We ran PBE on uranyl chloride (Pnma) and found that its volume is 22.7 A^3/atom. Measurements on UO2Cl2 (Pnma) find a volume of 20.99 Å³/atom (diffraction).
When Cs2NaInSb2 (Ibam) is calculated with r²SCAN+rVV10, the volume is 38.5 A^3/atom.
We ran PBE on chromium dinitride (P6_3/mmc) and found that its volume is 7.9 A^3/atom.
When HfZrPd (P4/mbm) is calculated with PBE, the volume is 20.1 A^3/atom.